First-principles data

PET-MAD-S 1.6 (machine-learned potential) predicts that BaSr3Ni4Si4 (space group I4mm, No. 107) (remark: without LO-TO splitting) has a top optical phonon of 345 cm-1.

PET-OMAD-S (machine-learned potential) predicts that TiNiGe (space group Pnma, No. 62) (remark: without LO-TO splitting) has a top optical phonon of 311 cm-1.

r2SCAN predicts that BaAs2P (space group C2/m, No. 12) (remark: without LO-TO splitting) has a top optical phonon of 421 cm-1.

GFN1-xTB (tight binding) predicts that In2Ga2As3Sb (space group P3m1, No. 156) (at 2 gigapascals) (remark: without LO-TO splitting) has a top optical phonon of 263 cm-1.

r2SCAN+rVV10 predicts that Sn2PtS3Se3 (space group Cm) (at 3 GPa) (remark: without LO-TO splitting) has a top optical phonon of 337 cm-1.

r2SCAN gives SnGe3Si8 (space group P3m1) (remark: without LO-TO splitting) a top optical phonon of 485 cm-1.

SevenNet-l3i5 (machine-learned potential) gives Sr2SiF8 (space group C2/m, No. 12) (+1% uniaxial deformation along [001]) (remark: without LO-TO splitting) a top optical phonon of 787 cm-1.

PBEsol gives Hg3SSe2 (space group Cmc21) (remark: without LO-TO splitting) a top optical phonon of 260 cm-1.

PBEsol predicts that WNbZrSnS8 (space group P-1) (remark: without LO-TO splitting) has a top optical phonon of 353 cm-1.

PET-MAD-S 1.6 (machine-learned potential) predicts that La4Hf (space group R-3m, No. 166) (at 2 gigapascals) (remark: without LO-TO splitting) has a top optical phonon of 96 cm-1.

r2SCAN gives HfV4W (space group F-43m) (remark: without LO-TO splitting) a top optical phonon of 348 cm-1.

PET-OMat-S (machine-learned potential) gives Ga4Al2N3As3 (space group P-4m2) (remark: without LO-TO splitting) a top optical phonon of 503 cm-1.

PBEsol gives ZrNbAlC (space group P-6m2, No. 187) (remark: without LO-TO splitting) a top optical phonon of 616 cm-1.

PBEsol predicts that Y2Si3 (space group Imm2) (remark: without LO-TO splitting) has a top optical phonon of 449 cm-1.

PBEsol gives LaCr2Si2C (space group P4/mmm, No. 123) (+1% strain along [001], no Poisson relaxation) (remark: without LO-TO splitting) a top optical phonon of 551 cm-1.

Experimentally, CuAlS2 (I-42d) at ambient pressure has a highest zone-centre phonon of 446 cm⁻¹ (single crystal, 300 K, Raman scattering). r2SCAN predicts that CuAlS2 (space group P-4m2, No. 115) (at 3 gigapascals) (remark: without LO-TO splitting) has a top optical phonon of 473 cm-1.

HISS predicts that Si2CN4 (space group Aea2, No. 41) (remark: without LO-TO splitting) has a top optical phonon of 2394 cm-1.

optB88-vdW predicts that TiPtS4 (space group P-3m1, No. 164) (remark: without LO-TO splitting) has a top optical phonon of 347 cm-1.

PBEsol gives BaMgAl3 (space group I-4m2) (remark: without LO-TO splitting) a top optical phonon of 322 cm-1.

HSE06 predicts that AlRuAs (space group P4/nmm, No. 129) (remark: without LO-TO splitting) has a top optical phonon of 407 cm-1.

PET-OMat-S (machine-learned potential) gives Cd2GeSiSb4 (space group I-4, No. 82) (at 3 gigapascals) (remark: without LO-TO splitting) a top optical phonon of 332 cm-1.

HSE06 predicts that MnCuZn6 (space group P4/mmm, No. 123) (remark: without LO-TO splitting) has a top optical phonon of 207 cm-1.

r2SCAN predicts that LaPdCuZn (space group R3m, No. 160) ((11-20)-plane biaxial strain: -3.6%) (remark: without LO-TO splitting) has a top optical phonon of 221 cm-1.

Measurements on unstrained As2Te3 (R-3m) find a highest zone-centre phonon of 198.3 cm⁻¹ (powder, 295 K, Raman scattering). r2SCAN+D3(BJ) gives β-As2Te3 ((0001)-plane biaxial strain: +0.8%) (remark: without LO-TO splitting) a top optical phonon of 203 cm-1.

PBEsol predicts that CsRb3Sr2Ca2As4 (space group Fmm2, No. 42) (at 0.5 gigapascals) (remark: without LO-TO splitting) has a top optical phonon of 208 cm-1.

PBEsol predicts that LiBaSb (space group P4/nmm) (remark: without LO-TO splitting) has a top optical phonon of 338 cm-1.

PBEsol predicts that GaAlPSb (space group Pmm2, No. 25) (remark: without LO-TO splitting) has a top optical phonon of 396 cm-1.

PBEsol gives Hf2SnN (space group R3m) (remark: without LO-TO splitting) a top optical phonon of 515 cm-1.

PET-MAD-S 1.6+D3(BJ) (machine-learned potential) gives SrCdF4 (space group I41/a, No. 88) (remark: doubtful; without LO-TO splitting) a top optical phonon of 377 cm-1.

MACE-MPA-0 (machine-learned potential) gives Zr2AsP (space group R3m) (remark: without LO-TO splitting) a top optical phonon of 314 cm-1.

PET-OMat-S (machine-learned potential) gives GaAlAsSb (space group R3m) (remark: without LO-TO splitting) a top optical phonon of 345 cm-1.

HSE06 predicts that Rb2CuF5 (space group P4/mmm, No. 123) (remark: not the ground state; without LO-TO splitting) has a top optical phonon of 506 cm-1.